DFT results

Task: estimate the r2SCAN result for La₂AlAs (Cmcm).
Answer: calculated band gap 0.0 eV

Task: estimate the PBE+U result for manganese metavanadate (MnV₂O₆) (C2/m).
Answer: calculated least direct gap 2.04 eV

Task: estimate the r²SCAN+U result for FeReSiO₇ (R3).
Answer: calculated band gap 2.6 eV

Task: estimate the r²SCAN+rVV10 result for KTlBr2 (Amm2).
Answer: density 5.12 g/cm³, energy above competing phases 22 meV/atom and cohesive energy 3.00 eV/atom

Task: estimate the r2SCAN result for Li₂PdC₂ (Immm).
Answer: formation energy 0.0 eV per atom

Q: What does PBEsol+DMFT at 600 K, paramagnetic give for CsNiWCl6 (Pmma) (double counting: following, kelvin: 600)?
A: The paramagnet's gap by DMFT is 0.0 eV, the mass enhancement by DMFT is 1.0, the electronic heat capacity coefficient γ by DMFT, per formula unit is 3.7 mJ/(mol K²), the paramagnet's largest lasting local moment along one axis by DMFT is 1.9 μB and the largest instantaneous local moment along one axis by DMFT is 1.91 μB.

In experiments on Cs2TiF6 (P-3m1), the volume is 18.59 Å³/atom (295 K, diffraction).
Q: What does PBE0 give for cesium hexafluorotitanate (Cs₂TiF₆) (Fm3̄m)?
A: The volume is 22 Å³ per atom.

Task: estimate the r²SCAN+rVV10 result for Na₂Mn₃O₇ (P1̄).
Answer: magnetic moment 0.0 μB per atom

Q: What does r2SCAN give for Na₂CaPaF₉ (P4/mmm)?
A: The volume is 13 Å³ per atom.

Task: estimate the PBE result for C15 HfCr₂.
Answer: volume 15 Å³ per atom

Q: What does r2SCAN give for Be₂B₂O₅ (Ccc2)?
A: The volume is 7 Å³ per atom.

Task: estimate the PBE result for lead metagermanate (PbGeO₃) (R3̄).
Answer: magnetic moment 0.0 μB per atom

As measured, SnSe (Cmcm) has a formation enthalpy of -94.5 kJ/mol (β, 298 K).
Task: estimate the r²SCAN+rVV10 result for β-tin selenide (Cmcm).
Answer: formation energy -0.5 eV per atom

Q: What does r²SCAN+rVV10 give for CuBe3S4 (I-42m)?
A: The calculated band gap is 0.0 eV.

Q: What does DD-r²SCANH with spin-orbit coupling give for Rb₃AuC₄ (I4/mmm)?
A: The calculated band gap is 4.8 eV.

Q: What does r2SCAN give for Fe₂CoSi₂ (C2/m)?
A: The volume is 10 Å³ per atom.

Task: estimate the PBE result for Cs₂NaRuO₄ (P1̄).
Answer: calculated least direct gap 0.12 eV

Q: What does r²SCAN+rVV10 give for RbZn₃Sb₃ (Fmmm)?
A: The volume is 30 Å³ per atom.

Q: What does HSE06 give for Ba₂TeCl₃ (I4/mmm)?
A: The calculated least direct gap is 2.43 eV.

In the lab, Ba3Sb2 (phase not stated) shows a formation enthalpy of -175 kcal/mol (298 K).
Task: estimate the r²SCAN+rVV10 result for tribarium diantimonide (Ba₃Sb₂) (R3̄c).
Answer: formation energy -1.2 eV per atom

Task: estimate the r2SCAN result for EuIrGa (Pnma).
Answer: formation energy -0.7 eV per atom

Measurements on LuPd2Sn (Fm-3m) find a volume of 18.34 Å³/atom (diffraction).
Q: What does r2SCAN give for LuPd₂Sn (Fm3̄m)?
A: The volume is 19 Å³ per atom.

Task: estimate the PBE result for Sc₂Fe₃Co (R3̄m).
Answer: volume 14 Å³ per atom

In experiments on Cu2CdSiS4 (Pmn21), the volume is 19.24 Å³/atom (diffraction).
Task: estimate the r²SCAN+rVV10 result for Cu2CdSiS4 (Pmn21).
Answer: volume 19 Å³ per atom

Task: estimate the r²SCAN+rVV10 result for TlPrHgTe3 (P63mc) (remark: 4f moments left out).
Answer: magnetic moment 0.0 μB per atom

Task: estimate the r²SCAN+U result for Ba4Mn2Nb2O11 (I4/mmm).
Answer: magnetic moment 0.0 μB per atom

Q: What does r²SCAN+rVV10 give for Tl₂PuBr₆ (P3̄1m) (remark: the magnetic order is undecided)?
A: The largest atomic moment is 4.05 μB, the magnetisation is 0.00 T and the lead of parallel spins over the best other order is -1 meV per magnetic atom.

Task: estimate the PBE result for ZrNiSi (P-62m).
Answer: volume 15 Å³ per atom

Task: estimate the r2SCAN result for Ti₃Fe₂Os₂Si (R3̄m).
Answer: magnetic moment 0.0 μB per atom

Task: estimate the r²SCAN+rVV10 result for Cu₂AlBS₄ (Pc).
Answer: density 3.80 g/cm³, energy above competing phases 13 meV/atom and cohesive energy 4.53 eV/atom

Task: estimate the HSE06 result for solid hydrogen peroxide (H2O2) (P41212).
Answer: calculated least direct gap 7.20 eV

Q: What does r²SCAN linear response, mean field give for RbCoFe₃O₇ (P3)?
A: The mean-field Néel temperature by linear response is 1624 K.